First-principles data

tolbachite (CuCl2) (space group C2/m), +3% shear strain between [100] and [010]
functional: rev-vdW-DF2
maximum site-projected spin moment: 0.475 Bohr magnetons
E_strain: 0.639 meV/atom
τ: 0.294 GPa
measured: unstrained CuCl2 (monoclinic layered, C2/m): ordered moment = 0.5 μB (for Cu, 2 K, neutron powder diffraction)

rutile-type CoF2, -3.6% equibiaxial strain in (001), other strain components zero
functional: r²SCAN+rVV10
maximum site-projected spin moment: 2.726 Bohr magnetons
measured: unstrained CoF2 (P42/mnm): ordered moment = 2.57 μB (for Co, at a low temperature)

Ca1 O6 Ru2 Sr1 (space group I-42m, No. 121)
functional: HSE06+D3(BJ)-ATM
maximum site-projected spin moment: 1.134 Bohr magnetons

CuFeMnO4 (space group Cmcm)
functional: DFT-r2SCAN
maximum site-projected spin moment: 3.900 Bohr magnetons

Mo1 O5 P1 (space group P4/n, No. 85)
functional: DFT-PBE
maximum site-projected spin moment: 0.817 Bohr magnetons

Al1 Bi2 Fe1 O6 (space group Pmm2, No. 25), +1% (001) biaxial strain
functional: DFT (LDA)
remark: not the ground state
maximum site-projected spin moment: 4.060 Bohr magnetons

double perovskite Ba2NiWO6
functional: MS2
maximum site-projected spin moment: 1.709 Bohr magnetons
measured: ordered moment = 2.3 μB (perovskite, for Ni, neutron diffraction)

Co2 O4 Ta1 (space group Imma, No. 74)
functional: HSE03
maximum site-projected spin moment: 2.461 Bohr magnetons